First-principles data

Compound & Space group & System & Functional & Remark & Result & measured \\
\hline
KAuI3 & C2/m & - & r2SCAN+rVV10 with independent particles and HSE06's gap & - & high-frequency dielectric constant ε$_∞$ in the independent-particle approximation 8.13; polarization anisotropy of the absorption onset 0.42 eV & - \\
Cu$_2$PdNiSr$_4$ & P-6m2, hexagonal & - & isotropic Eliashberg theory in r2SCAN & - & r2SCAN superconducting transition temperature from isotropic Eliashberg theory 0.0 K & - \\
DyBi2O4Br & P4/mmm & - & HSE06 & 4f levels left out & computed smallest direct band-gap energy E$_g$,dir 2.84 eV & - \\
PdKH$_2$ & Cmcm, orthorhombic & - & r2SCAN & - & bulk resistivity at room temperature 65.9 μΩ-cm & - \\
CaPt & Cmcm & - & r2SCAN & - & volumetric mass density 8.57 g/cm3; E$_{coh}$ per atom 4.82 eV per atom; total DOS at the Fermi energy 0.13 per eV per atom & - \\
HeAs$_2$Se$_3$ & Pmn2$_1$, orthorhombic & - & r2SCAN+rVV10 & - & volumetric mass density 4.23 g/cm3; ΔE vs. competing phases 35 meV per atom; E$_{coh}$ per atom 2.45 eV per atom & - \\
Zr$_3$O & R-3c, rhombohedral & - & PBEsol & - & λ × mean-squared phonon energy 121 meV²; ω$_{ln}$ 18.0 meV & - \\
BeBaGeO$_4$ & P3, trigonal & - & r2SCAN & - & E$_f$ -2.56 eV per atom & - \\
K4CdBi2 & R-3m & - & r2SCAN+rVV10 & - & volumetric mass density 3.55 g/cm3; ΔE vs. competing phases 17 meV per atom; E$_{coh}$ per atom 1.90 eV per atom & - \\
CdBeSi2O6 & C222 & - & r2SCAN & - & net magnetization 0.00 μB/atom & - \\
InSmSe$_2$ & R-3m, rhombohedral & - & r2SCAN+rVV10 & 4f moments left out & net magnetization 0.00 μB/atom & - \\
AlCuLi & P6$_3$/mmc, hexagonal & - & r2SCAN & - & volumetric mass density 3.97 g/cm3; ΔE vs. competing phases 58 meV per atom; E$_{coh}$ per atom 3.20 eV per atom; total DOS at the Fermi energy 0.24 per eV per atom & - \\
Sc2SbO2 & I4/mmm & - & r2SCAN+rVV10 & - & width of the transparency window above the lowest plasmon 0.00 eV; energy width of the hyperbolic regime 1.54 eV; C* 9; perceptual lightness L* 58; a* -5; b* -7 & - \\
niobium dioxychloride & P2$_1$/m, monoclinic & - & r2SCAN+D4 & - & volume per atom 18.5 A^3/atom & - \\
AgTlRb$_2$Br$_6$ & P2$_1$/c, monoclinic & - & r2SCAN+rVV10 & - & net magnetization 0.00 μB/atom & - \\
In$_2$RhBa & Cmcm, orthorhombic & - & r2SCAN & - & computed band gap 0.00 eV & - \\
BeLiSi & P6$_3$/mmc, hexagonal & - & PBEsol & - & net magnetization 0.00 μB/atom & - \\
Ca2AsH & Cmcm & - & HSE06 & - & E$_f$ -1.05 eV per atom & - \\
SnRbSiH & P3m1, trigonal & temperature: 300, bands: hse06, carriers: electrons, doping: 19 & strained cells' stresses (r2SCAN) & - & AMSET input longitudinal modulus 54 GPa & - \\
barium disulfate & C2, monoclinic & - & r2SCAN & - & net magnetization 0.00 μB/atom & - \\
Ba$_2$ThS$_6$ (barium thorium sulfide) & P4$_2$/nmc & - & r2SCAN+rVV10 & - & volumetric mass density 4.80 g/cm3; ΔE vs. competing phases -3 meV per atom; E$_{coh}$ per atom 5.20 eV per atom & - \\
Na2TeO3 & P21/c & - & r2SCAN+rVV10 & - & volume per atom 14.2 A^3/atom & volume 14.67 Å³/atom (diffraction) \\
TlAu$_3$Rb$_2$ & Pmma, orthorhombic & - & r2SCAN+rVV10 & - & net magnetization 0.00 μB/atom & - \\
KTlSe & P4/nmm & - & r2SCAN & - & static dielectric constant κ 25.0 & - \\